DFT results

formula; symmetry; system; theory; remark; result; measured
monoclinic Ga3AlN4; Cm, #8; -; HSE06@PBE; -; theoretical smallest direct gap 3.993 eV; Ga3AlN4 (alloy, P63mc): band gap = 3.95 eV (film, 106 nm, 300 K, spectroscopic ellipsometry)
monoclinic Lu2TaNbO8; P2, #3; -; PBE; -; "mean distance from Ta to its 6 nearest neighbours 2.022 Å; mean distance from Nb to its 6 nearest neighbours 2.023 Å"; -
MgNiTe4; P21/c; -; PET-OMat-S (machine-learned potential); without LO-TO splitting; highest zone-center phonon 239 cm⁻¹; -
orthorhombic FeNiB2; Amm2, #38; (010) facet, 7.3 Å thick; PET-OMat-S (machine-learned potential); -; surface energy 2.85 J/m²; -
hexagonal W2AlN; P63/mmc, #194; neutral point defect W(Al), 32-atom cell, μi = μi(pure element); PBEsol; -; formation energy 1.23 eV; -
monoclinic Ga5AlN3As3; Pm, #6; -; PBEsol; -; "shear modulus (Hill average) 51.40 GPa; Young's modulus (Hill average) 132.8 GPa; highest zone-centre vibration of the computed cell 552.1 cm⁻¹; Poisson's ratio (Hill average) 0.292; Vickers hardness (empirical estimate) 7.761 GPa; longitudinal speed of sound in a polycrystal 5.655 km/s"; -
Al2PSb; P3m1; -; PBE; -; elastic constant C44 28.11 GPa; -
α-CsCl; -; (110) facet, 11.5 Å thick; PBEsol; -; ionization energy 5.46 eV; CsCl (Pm-3m): ionisation energy = 7.71 eV (photoelectric threshold)